DFT results

rock-salt argentous fluoride(001) in Fm-3m, cubic, 4.9 Å film
functional: rev-vdW-DF2
IP: 6.1 eV

GaBaLiP2(100) in C2/m, monoclinic, 5.4 Å film
functional: r²SCAN+D3(BJ)-ATM
IP: 3.7 eV

Pt2HfS3Se3, N at the S position (N_S) (site 2 of 3) in a sheet, 1 in 9
functional: r²SCAN+rVV10
remark: doubtful
IP: 5.7 eV

Ag2TeI4(100) in I4/m, tetragonal, 12.0 Å film
functional: DFT-HSE06
IP: 6.8 eV

AlCuSSe(010) in Cc, monoclinic, 3.8 Å film
functional: HLE16
IP: 7.4 eV

thallium monobromide (TlBr) in P63/mmc, hexagonal, (10-10) facet, 11.6 Å film
functional: TASK
IP: 5.3 eV

Al2GaN3(010) in Cc, monoclinic, 14.1 Å film
functional: r²SCAN+rVV10+SOC
IP: 6.0 eV

Al3InP2Sb2(11-20) in R3m, rhombohedral, 6.3 Å film
functional: N12-SX
IP: 5.3 eV

LiPoO2Br in P21/m, (001) surface, 14.4 Å film
functional: DFT-r2SCAN
IP: 6.0 eV

Al3InP3Sb(11-20) in R3m, rhombohedral, 4.1 Å film
functional: HSEsol
IP: 6.1 eV

KCaBrI2 in P21/m, (100) surface, 17.5 Å film
functional: r²SCAN+D3(BJ)
IP: 6.6 eV

Rb2TeSe2(110) in Cmc21, orthorhombic, 19.0 Å film
functional: DFT-HSE06
IP: 4.4 eV

VSCl in C2/m, sheet, 2 layers
functional: DFT-r2SCAN
IP: 5.8 eV

Zn3Hg2Se4Te(010) in R3m, rhombohedral, 4.2 Å film
functional: DFT-HSE06
IP: 6.1 eV

SnPbS3(010) in Pnma, orthorhombic, 3.9 Å film
functional: optPBE-vdW
IP: 6.3 eV

WCs2O2F4(010) in C2/m, monoclinic, 12.3 Å film
functional: r²SCAN+rVV10
IP: 5.9 eV

Mo3S5Te, Se substituting for S (site 3 of 5) in a sheet, 1 in 15
functional: r²SCAN+D3(BJ)
remark: doubtful
IP: 5.4 eV

RbSb(010) in P21/c, monoclinic, 7.2 Å film
functional: WC
IP: 2.5 eV

MgS2(110) in Pa-3, cubic, 8.6 Å film
functional: DFT-PBEsol
IP: 5.3 eV

germanium(II) selenide (GeSe) in R-3m, rhombohedral, sheet, 1 layer
functional: TPSS
remark: doubtful
IP: 5.7 eV
observed: GeSe (orthorhombic (GeS-type, Pnma)): ionisation energy = 5.47 eV (photoemission)

MnY2AsO8(100) in I-4m2, tetragonal, 10.6 Å film
functional: r²SCAN+rVV10
IP: 6.3 eV

AlGa4Sb5(100) in I-4, tetragonal, 14.5 Å film
functional: WC
IP: 4.7 eV

Zn2BeTe3(100) in Imm2, orthorhombic, 6.3 Å film
functional: DFT-PBEsol
IP: 5.3 eV

BaGaAlTe4 in P4/nbm, (100) surface, 12.6 Å film
functional: BEEF-vdW
IP: 5.7 eV